Computed values

HfNi3 in Pm-3m by DFT (r2SCAN) → E_form -0.5 eV/atom [experiment: HfNi3 (P63/mmc): formation enthalpy = -200 kJ/mol]
hexacelsian (barium aluminosilicate) in P-3 by DFT (r2SCAN) → E_form -3.3 eV/atom [experiment: BaAl2Si2O8 (phase not stated): formation enthalpy = -4222.1 kJ/mol (298 K)]
Nb3GaC2 in P6_3/mmc by r2SCAN+SOC → E_form -0.7 eV/atom
GaAlB2N4 in Cm by DFT (r2SCAN) → E_form -1.0 eV/atom
CaCl2 in Fm-3m by DFT-PBEsol → E_form -2.4 eV/atom [experiment: CaCl2 (Pnnm): formation enthalpy = -795 kJ/mol (298.15 K)]
Sc2GaAl2N5 in I-4m2 by DFT-PBEsol → E_form -1.3 eV/atom
RuPtP in F-43m by RPA@r2SCAN → E_form -0.4 eV/atom
La2In3AgS8 in Imm2 by PET-OMAD-S (machine-learned potential) → E_form -1.0 eV/atom